First-principles data

## AgCdO2 (P-1), temperature: 300, grain: 20
r2SCAN results
lattice thermal conductivity along c at 300 K by the Boltzmann equation in r2SCAN: 6.10 W/(m K)

## La3O6Y (Ia-3), temperature: 300
r2SCAN results
lattice thermal conductivity along c at 300 K by the Boltzmann equation in r2SCAN: 6.44 W/(m K)

## Al4As4CdS (Imm2), temperature: 300
r2SCAN results
lattice thermal conductivity along c at 300 K by the Boltzmann equation in r2SCAN: 13.98 W/(m K)

## CLu2N2O2 (P-3m1), temperature: 300
r2SCAN results
lattice thermal conductivity along c at 300 K by the Boltzmann equation in r2SCAN: 5.12 W/(m K)

## Ge2O7Sr3 (I4/mmm), temperature: 300
r2SCAN results
lattice thermal conductivity along c at 300 K by the Boltzmann equation in r2SCAN: 5.17 W/(m K)

## As3Ga5Te3 (Cm), temperature: 300
r²SCAN+rVV10 results
lattice thermal conductivity along c at 300 K by the Boltzmann equation in r2SCAN: 8.63 W/(m K)

## kesterite-type Cu2SiTe4Zn, temperature: 300
r2SCAN results
lattice thermal conductivity along c at 300 K by the Boltzmann equation in r2SCAN: 7.73 W/(m K)

## Sc2TeS2 (Fddd), temperature: 300
r2SCAN results
lattice thermal conductivity along c at 300 K by the Boltzmann equation in r2SCAN: 3.38 W/(m K)

## Hf2La2O7 pyrochlore, temperature: 300
r2SCAN results
lattice thermal conductivity along c at 300 K by the Boltzmann equation in r2SCAN: 2.83 W/(m K)

## BeCd2Te3 (Cmc21), temperature: 300
r2SCAN results
lattice thermal conductivity along c at 300 K by the Boltzmann equation in r2SCAN: 4.81 W/(m K)

## S4SiZn2 (I-4), temperature: 300
r2SCAN results
lattice thermal conductivity along c at 300 K by the Boltzmann equation in r2SCAN: 10.28 W/(m K)

## GaAl4Sb5 (I-4), temperature: 300
r2SCAN results
lattice thermal conductivity along c at 300 K by the Boltzmann equation in r2SCAN: 39.27 W/(m K)

## Mg2O3Zn (Immm), temperature: 300
r2SCAN results
lattice thermal conductivity along c at 300 K by the Boltzmann equation in r2SCAN: 15.81 W/(m K)

## Al5As3S3 (Cm), temperature: 300, grain: 20
r2SCAN results
lattice thermal conductivity along c at 300 K by the Boltzmann equation in r2SCAN: 22.27 W/(m K)

## RbLiZnTe2 (I-4m2), temperature: 300
r²SCAN+rVV10 results
lattice thermal conductivity along c at 300 K by the Boltzmann equation in r2SCAN: 0.96 W/(m K)

## ordered Ga0.5Al0.5Sb (P-4m2), temperature: 300
r²SCAN+rVV10 results
lattice thermal conductivity along c at 300 K by the Boltzmann equation in r2SCAN: 38.98 W/(m K)

## BeO2Zn (Pna21), temperature: 300
r2SCAN results
lattice thermal conductivity along c at 300 K by the Boltzmann equation in r2SCAN: 24.08 W/(m K)
rise in the lattice thermal conductivity in r2SCAN at 300 K with one isotope of each element: 5.0 %

## Al2O7Si2 (C2/c), temperature: 300, grain: 1000
r2SCAN results
lattice thermal conductivity along c at 300 K by the Boltzmann equation in r2SCAN: 22.84 W/(m K)

## ordered CuGa0.5Al0.5Te2 (I-4), temperature: 300
r²SCAN+rVV10 results
lattice thermal conductivity along c at 300 K by the Boltzmann equation in r2SCAN: 12.08 W/(m K)

## AlSiCN (Pmn21), temperature: 300
r2SCAN results
lattice thermal conductivity along c at 300 K by the Boltzmann equation in r2SCAN: 234.25 W/(m K)

## Cu2In2S5Zn (C2221), temperature: 300
r2SCAN results
lattice thermal conductivity along c at 300 K by the Boltzmann equation in r2SCAN: 7.58 W/(m K)

## BaF6Mg2 (Pnma), temperature: 300
r2SCAN results
lattice thermal conductivity along c at 300 K by the Boltzmann equation in r2SCAN: 2.54 W/(m K)

## cubic F3RbZn, temperature: 300
r2SCAN results
lattice thermal conductivity along c at 300 K by the Boltzmann equation in r2SCAN: 3.63 W/(m K)

## Be2MgSe3 (Cmc21), temperature: 300
r²SCAN+rVV10 results
lattice thermal conductivity along c at 300 K by the Boltzmann equation in r2SCAN: 20.57 W/(m K)

## chalcopyrite AlCuSe2 (I-42d)
r2SCAN results
lattice thermal conductivity along c at 300 K by the Boltzmann equation in r2SCAN: 6.04 W/(m K)

## Ag2BeGeO4 (I-4)
r2SCAN results
lattice thermal conductivity along c at 300 K by the Boltzmann equation in r2SCAN: 1.25 W/(m K)

## ScNb2O6 (P21/c), temperature: 300, grain: 50
r2SCAN results
lattice thermal conductivity along c at 300 K by the Boltzmann equation in r2SCAN: 3.59 W/(m K)
share of the lattice thermal conductivity in r2SCAN at 300 K that is left in grains of 50 nm: 74.1 %

## BeS4Zn3 (I-42m), temperature: 300
r2SCAN results
lattice thermal conductivity along c at 300 K by the Boltzmann equation in r2SCAN: 19.53 W/(m K)

## AgInMg2S4 (Pmn21), temperature: 300
r²SCAN+rVV10 results
lattice thermal conductivity along c at 300 K by the Boltzmann equation in r2SCAN: 2.16 W/(m K)

## ordered In0.5GaAl0.5O3 (P-1), temperature: 300
r2SCAN results
lattice thermal conductivity along c at 300 K by the Boltzmann equation in r2SCAN: 12.58 W/(m K)

## Al2InN3 (P63mc), temperature: 300
r2SCAN results
lattice thermal conductivity along c at 300 K by the Boltzmann equation in r2SCAN: 50.05 W/(m K)

## SeZn, temperature: 300
r2SCAN results
lattice thermal conductivity along c at 300 K by the Boltzmann equation in r2SCAN: 19.66 W/(m K)
rise in the lattice thermal conductivity in r2SCAN at 300 K with one isotope of each element: 6.15 %
observed: thermal conductivity = 19 W/(m K) (300 K)